DFT results

HSE06 hybrid DFT predicts that AgGeSiP3 (space group Cc, monoclinic) has a mean atomic volume of 20.1 Å3/atom. r2SCAN meta-GGA gives Tl2F3 (space group C2/m, monoclinic) a mean atomic volume of 19.8 Å3/atom. r2SCAN meta-GGA gives LaIr4Ge6 (space group I-42m) a mean atomic volume of 18.2 Å3/atom. r2SCAN+rVV10 predicts that Cu2TcI6 (space group R-3, rhombohedral) has a mean atomic volume of 31.7 Å3/atom. r2SCAN meta-GGA gives BiIn28Ga3O48 (space group P-1, triclinic) a mean atomic volume of 12.9 Å3/atom. r2SCAN meta-GGA predicts that RbBiO2 (space group C2/c, monoclinic) has a mean atomic volume of 21.4 Å3/atom. r2SCAN meta-GGA predicts that VNi2Ir (space group I-4m2, tetragonal) has a mean atomic volume of 12.0 Å3/atom. r2SCAN meta-GGA predicts that Ce2Ni4Ga3 (space group C2/m, monoclinic) has a mean atomic volume of 16.9 Å3/atom. HSEsol gives Ca2ZnO3 (space group C2/c) a mean atomic volume of 13.0 Å3/atom. r2SCAN meta-GGA gives LiScGeO4 (space group Pnma, orthorhombic) a mean atomic volume of 11.3 Å3/atom. r2SCAN meta-GGA gives langasite-type La3Ga5ZrO14 a mean atomic volume of 13.4 Å3/atom. r2SCAN+rVV10 predicts that cubic sodium tungstate has a mean atomic volume of 13.2 Å3/atom. In experiments on it, the volume is 13.59 Å³/atom (298 K, diffraction). r2SCAN meta-GGA predicts that hexagonal close-packed rhenium has a mean atomic volume of 14.7 Å3/atom. Experimentally, it has a volume of 14.71 Å³/atom (diffraction). r2SCAN+rVV10 predicts that PdCd8In15Ge8As32 (space group I-4, tetragonal) has a mean atomic volume of 26.3 Å3/atom. r2SCAN+rVV10 gives ScTaRu2 (space group Fm-3m) a mean atomic volume of 15.7 Å3/atom. r2SCAN meta-GGA gives Ru36B (space group P-3m1) (no spin) a mean atomic volume of 13.4 Å3/atom.